Simulation summary

r2SCAN meta-GGA predicts that orthorhombic CaZrO3 [Pnma] has a volume of 12.9 Å³ per atom. As measured, CaZrO3 (Pnma) has a volume of 12.87 Å³/atom (diffraction). r²SCAN+rVV10 predicts that CaMg [Pm-3m] has a volume of 30.9 Å³ per atom.